Within DFT-HSE06, CuCoSnS4 in Imma, no. 74 is found to have a calculated bandgap energy of 1.40 eV. Within DFT-HSE06, wurtz-stannite Ag2CdSiS4 is found to have a calculated bandgap energy of 2.21 eV. As measured, it has a band gap of 2.56 eV (powder, diffuse reflectance). Within DFT-HSE06, CaMgSn2N4 in R-3m is found to have a calculated bandgap energy of 2.88 eV. Within DFT-r2SCAN, alpha-BBO (BaB2O4) is found to have a calculated bandgap energy of 5.07 eV. In experiments on BaB2O4 (β, R3c), the band gap is 6.24 eV (single crystal, 298 K, indirect, optical absorption edge). Al5C3N in P6_3/mmc, no. 194 was studied in DFT-PBE, where its calculated bandgap energy equals 1.44 eV. Experiment gives Al5C3N (alloy, P63/mmc) a band gap of 2.2 eV. Pb2P2Se6 in P-31c, no. 163 was studied in DFT-HSE06, where its calculated bandgap energy equals 1.61 eV. When Pb2P2Se6 (monoclinic, P21/c) is measured, the band gap is 1.88 eV (indirect). Within r2SCAN+rVV10, Pb4SnTe5 in I4/mmm is found to have a calculated bandgap energy of 0.70 eV. When Pb0.8Sn0.2Te (alloy, Fm-3m) is measured, the band gap is 0.21 eV (300 K, p-type, near-surface region, from extrapolation of capacitance curve, electrolyte capacitance-voltage). Within TASK, LiNbF6 in R-3, no. 148 is found to have a calculated bandgap energy of 6.76 eV. Within DD-RSH-CAM with spin-orbit coupling, FrCs3Cl4 in Im-3m is found to have a calculated bandgap energy of 8.26 eV. Within DFT-HSE06, trirutile MgTa2O6 is found to have a calculated bandgap energy of 4.44 eV. Measurements on it find an optical gap of 4.28 eV (at an unstated temperature, from the absorption edge in transmission, on a single crystal). Li7Nb7O8S6 in P3 (start: r²SCAN) was studied in GW (G0W0 from r2SCAN), where its calculated bandgap energy equals 1.64 eV. Li2Al2SeSCl4 in Cc, no. 9 was studied in DFT-HSE06, where its calculated bandgap energy equals 5.31 eV.